First-principles data

crystal & space group & case & theory & result & measured \\
\hline
WS3 & Pm-3m & at 4 GPa & GFN1-xTB (tight binding) & density of states within about 0.2 eV of the Fermi energy 0.401 states/eV per atom; mean Fermi speed 2.831 10⁵ m/s; relative enthalpy ΔH vs. the P6/mmm polymorph -52.52 meV/atom & - \\
tetragonal AuSbO$_2$ & P4mm, No. 99 & - & PBE+D3(BJ) & unit-cell parameter a 3.727 Å; lattice constant c 4.214 Å; D$_{calc}$ 9.950 g/cc; nearest-neighbor distance averaged over all atoms 2.184 Å & - \\
t-ZrO$_2$ & - & uniaxial strain ∥ [110]: +3% & MACE-MPA-0 (machine-learned potential) & strain energy 12.38 meV/atom; longitudinal stress in uniaxial tension (+) or compression (−) 11.20 GPa & - \\
wurtzite CuCl & P63mc & - & GFN1-xTB (tight binding) & C33 87.26 GPa; C44 10.56 GPa; Poisson's ratio (Voigt–Reuss–Hill average) 0.403; speed of sound (longitudinal, polycrystalline) 4.388 km s⁻¹; S-wave velocity of the polycrystalline material 1.770 km s⁻¹; elastic Debye temperature θ$_D$ 216.5 K & CuCl (F-43m): Debye temperature = 179 K; CuCl (zincblende, F-43m): Poisson's ratio = 0.396 (Hill average from single-crystal stiffnesses, ultrasonic pulse), longitudinal speed of sound = 3.512 km/s (Hill average from single-crystal stiffnesses, ultrasonic pulse), transverse speed of sound = 1.456 km/s (Hill average from single-crystal stiffnesses, ultrasonic pulse) \\
B1 PbS & - & - & PBEsol & incompressibility 60 GPa & bulk modulus = 58.6 GPa (galena, single crystal, 298 K, adiabatic) \\
hexagonal Ta$_2$NbC$_3$ & P-62c, No. 190 & - & PET-OMat-S (machine-learned potential) & wavenumber of the lowest-lying optical phonon at the Brillouin zone centre (negative if imaginary) 117.2 cm⁻¹ & - \\
4H-Si & - & biaxially strained by +1% in the (11-20) plane & PBE & m$_h$* (harmonic average over directions) 0.276 m_e; strain energy 2.492 meV/atom; mean biaxial stress (tension positive) 1.993 GPa & unstrained Si (Fd-3m): hole mass = 0.55 m_e \\
orthorhombic Ag$_5$PS$_4$Cl$_2$ & Amm2, No. 38 & - & PBEsol & d$_{max}$ from P to its first coordination shell 2.080 Å & - \\